PET-OMat-S (machine-learned potential) predicts that monoclinic CoPt7Si8 (Pm) has a formation energy from the elements of -0.65 eV/atom.
HSE06@PBE predicts that NaCl-type rubidium bromide has a calculated Eg of 5.38 eV. In experiments on it, the optical gap is 6.6 eV (lowest absorption peak).
DFT (PBE) gives monoclinic In2Al2S5O (C2) ([100] axis strained by +2%, remaining dimensions unchanged) an effective mass of electrons of 0.13 m0.
r²SCAN+rVV10 predicts that tetragonal CsLiCoF4 (P4/mmm) (under 3 GPa pressure) has a net magnetic moment μ of 0.00 μB per atom.
SevenNet-l3i5 (machine-learned potential) gives rhombohedral AlNbCSi (R3m) (remark: doubtful: it relaxed to a cell whose proportions differ from the given one's by over 8%) a bulk modulus B0 of 175 GPa.
PET-OMAD-S+D3(BJ) (machine-learned potential) gives wurtzite indium monoantimonide (P6_3mc) (-1.5% (0001) biaxial strain) (remark: without LO-TO splitting) an ω_max(Γ) of 187 1/cm. In the lab, unstrained InSb (F-43m) shows a highest zone-centre phonon of 179.5 cm⁻¹ (300 K, THz-TDS and far-FTIR reflectivity).
LAK predicts that rhombohedral HfSi6C4Ge3 (R3m) has an electronic density of states near the Fermi level (within about 0.4 eV) of 0.220 states/eV per atom.
EAM (force field) gives hexagonal WPb2 (P6_222) (under 1.5 GPa pressure) a volume per atom of 25.6 A^3/atom.